Relaxed structures from a DFT study of Be on Ge's site in GeSe2 (I-42d)

They can include metastable forms and reference structures, such as a clean host or a free molecule. Learned potentials proposed many of the starting structures, and made any amorphous part.

A periodic cell (BeGe15Se32, charge -1, net moment 1 μB), relaxed in DD-RSH-CAM:
48
Lattice="-11.5864 0 0 0 -11.5864 0 -5.7932 -5.7932 9.6418" pbc="T T T"
Ge -11.579 -5.79 0.026
Ge -5.795 -5.795 0.022
Se -4.386 -10.133 1.209
Se -1.404 -7.271 1.199
Se -7.218 -7.244 1.224
Se -4.376 -4.353 1.231
Se -10.17 -4.319 1.21
Se -7.212 -1.46 1.196
Se -1.194 -1.123 1.248
Se -10.41 -10.495 1.266
Ge -11.605 -8.796 2.367
Ge -5.805 -8.706 2.432
Ge -5.786 -2.876 2.424
Ge -11.565 -2.791 2.365
Se -10.061 -13.054 3.627
Se -4.315 -13.038 3.592
Se -13.104 -10.102 3.643
Se -7.259 -10.135 3.615
Se -10.163 -7.344 3.551
Se -4.379 -7.273 3.648
Se -12.998 -4.244 3.557
Se -7.198 -4.301 3.66
Ge -14.467 -14.473 4.806
Ge -8.706 -8.703 4.815
Ge -8.689 -14.502 4.863
Ge -14.495 -8.662 4.874
Se -13.047 -13.039 6.038
Se -10.123 -10.15 6.038
Se -7.293 -7.283 6.033
Se -13.06 -7.176 5.991
Se -10.11 -4.41 5.981
Se -4.297 -4.311 6.018
Se -7.28 -13.042 6.073
Se -4.316 -10.159 6.057
Ge -14.473 -11.602 7.247
Ge -8.692 -11.572 7.258
Ge -14.529 -5.82 7.259
Ge -8.64 -5.756 7.267
Se -13.057 -15.962 8.449
Se -7.201 -16.008 8.446
Se -15.98 -7.16 8.414
Se -15.933 -13.014 8.458
Se -10.118 -13.002 8.477
Se -13.034 -10.172 8.453
Se -7.227 -10.154 8.461
Se -10.112 -7.195 8.459
Be -5.793 -5.793 9.35
Ge -11.593 -5.788 9.632
